First-principles data

Sr2FeCrAsO3 [P4/nmm] | r²SCAN | largest atomic moment 2.87 μB | magnetisation 0.00 T | lead of parallel spins over the best other order -142 meV per magnetic atom
MnFeCo4 [No. 156] | r²SCAN | largest atomic moment 3.37 μB | magnetisation 2.34 T | size of the spin polarisation at Fermi level 53 % | lead of parallel spins over the best other order 163 meV per magnetic atom
BaNb3VO6 [No. 99] | r²SCAN (remark: the magnetic order is undecided) | largest atomic moment 1.36 μB | magnetisation 0.00 T | size of the spin polarisation at Fermi level 0.00 % | lead of parallel spins over the best other order -1.5 meV per magnetic atom
LiIn2S4 [Fd-3m] | r²SCAN+rVV10 | largest atomic moment 0.18 μB | magnetisation 0.08 T | size of the spin polarisation at Fermi level 71 % | lead of parallel spins over the best other order 5 meV per magnetic atom
Ba3Ru2O10 [No. 2] | r²SCAN | largest atomic moment 0.40 μB | magnetisation 0.00 T | lead of parallel spins over the best other order -33 meV per magnetic atom
ZrCoRuIn [No. 216] | r²SCAN+rVV10 | largest atomic moment 1.09 μB | magnetisation 0.00 T | size of the spin polarisation at Fermi level 0.00 % | lead of parallel spins over the best other order -36 meV per magnetic atom
Sm2Gd2Cu2TiO10 [P21] | r²SCAN+U (remark: 4f moments left out) | largest atomic moment 6.83 μB | magnetisation 0.00 T | lead of parallel spins over the best other order -73.2 meV per magnetic atom
V2Au3N [No. 164] | r²SCAN | largest atomic moment 0.72 μB | magnetisation 0.00 T | size of the spin polarisation at Fermi level 0.00 % | lead of parallel spins over the best other order -11 meV per magnetic atom
Zn3Ni13O16 [No. 229] | r²SCAN+U | largest atomic moment 1.68 μB | magnetisation 0.00 T | lead of parallel spins over the best other order -101 meV per magnetic atom
Ni3Ga2SbO8 [R-3m] | r²SCAN | largest atomic moment 1.64 μB | magnetisation 0.00 T | size of the spin polarisation at Fermi level 0.00 % | lead of parallel spins over the best other order -7 meV per magnetic atom
Gd2RuN3 [No. 71] | r²SCAN | largest atomic moment 6.86 μB | magnetisation 1.92 T | size of the spin polarisation at Fermi level 40 % | lead of parallel spins over the best other order 11 meV per magnetic atom
FeAlN2 [No. 115] | r²SCAN | largest atomic moment 3.25 μB | magnetisation 0.00 T | lead of parallel spins over the best other order -477 meV per magnetic atom
TiNbTe4 [No. 13] | r²SCAN+D4 (remark: the magnetic order is undecided) | largest atomic moment 0.52 μB | magnetisation 0.05 T | size of the spin polarisation at Fermi level 11 % | lead of parallel spins over the best other order 0.0 meV per magnetic atom
NiAs2O6 [No. 162] | r²SCAN+U | largest atomic moment 1.75 μB | magnetisation 0.00 T | lead of parallel spins over the best other order -6 meV per magnetic atom [observed: ordered moment 2.11 μB (for Ni, neutron powder diffraction)]
MnPtO4 [No. 13] | r²SCAN+U | largest atomic moment 2.58 μB | magnetisation 0.00 T | lead of parallel spins over the best other order -7.7 meV per magnetic atom
1T-VCl2 [P-3m1] | HSE06+D3 | largest atomic moment 2.46 μB | magnetisation 0.00 T | lead of parallel spins over the best other order -45 meV per magnetic atom
AgBi2Cu3O7 [No. 10] | r²SCAN (remark: the magnetic order is undecided) | largest atomic moment 0.51 μB | magnetisation 0.05 T | size of the spin polarisation at Fermi level 46 %
cubic perovskite rubidium nickel fluoride | r²SCAN+U | largest atomic moment 1.75 μB | magnetisation 0.00 T | lead of parallel spins over the best other order -63 meV per magnetic atom [observed: RbNiF3 (P63/mmc): saturation magnetisation 0.125 T]
LiFe2CrV2O8 [No. 96] | r²SCAN+U | largest atomic moment 3.72 μB | magnetisation 0.24 T | lead of parallel spins over the best other order -158 meV per magnetic atom
WOCl2 [Immm] | r²SCAN+U+rVV10 | largest atomic moment 0.87 μB | magnetisation 0.00 T | size of the spin polarisation at Fermi level 0.00 %
copper chromium disulfide [No. 160] | r²SCAN+rVV10 | largest atomic moment 2.73 μB | magnetisation 0.00 T | lead of parallel spins over the best other order -4 meV per magnetic atom [observed: ordered moment 2.37 μB (for Cr, by neutron diffraction)]
Mn3HF5 [Cmmm] | r²SCAN+U | largest atomic moment 4.27 μB | magnetisation 0.00 T | lead of parallel spins over the best other order -29 meV per magnetic atom
Gd4Ti3O12 [No. 2] | r²SCAN (remark: the magnetic order is undecided) | largest atomic moment 6.87 μB | magnetisation 0.00 T | lead of parallel spins over the best other order -1 meV per magnetic atom
MgCrV(PO4)2F2 [No. 2] | r²SCAN+U | largest atomic moment 2.45 μB | magnetisation 0.00 T | lead of parallel spins over the best other order -1 meV per magnetic atom
NbCoGe [No. 62] | r²SCAN (remark: the magnetic order is undecided) | largest atomic moment 0.55 μB | magnetisation 0.00 T | size of the spin polarisation at Fermi level 0.00 % | lead of parallel spins over the best other order -2 meV per magnetic atom
Mg4FeS5 [R-3m] | r²SCAN | largest atomic moment 3.46 μB | magnetisation 0.00 T | lead of parallel spins over the best other order -2 meV per magnetic atom
Th5SnSi2 [I4/mcm] | r²SCAN | largest atomic moment 0.06 μB | magnetisation 0.00 T | size of the spin polarisation at Fermi level 0.00 % | lead of parallel spins over the best other order -4.9 meV per magnetic atom
nickel metavanadate [No. 14] | r²SCAN | largest atomic moment 1.55 μB | magnetisation 0.00 T | lead of parallel spins over the best other order -8 meV per magnetic atom
copper(II) hexafluorotitanate [No. 2] | r²SCAN+U | largest atomic moment 0.84 μB | magnetisation 0.00 T | lead of parallel spins over the best other order -0.8 meV per magnetic atom
Mg4VO5 [No. 87] | r²SCAN+U | largest atomic moment 2.20 μB | magnetisation 0.00 T | lead of parallel spins over the best other order -41 meV per magnetic atom
FeB-type manganese monoboride | r²SCAN | largest atomic moment 2.15 μB | magnetisation 1.46 T | size of the spin polarisation at Fermi level 28 % | lead of parallel spins over the best other order 114 meV per magnetic atom [observed: saturation moment per atom 0.96 μB]
FeMoO3 [R32] | r²SCAN+U | largest atomic moment 3.91 μB | magnetisation 0.00 T | lead of parallel spins over the best other order -275 meV per magnetic atom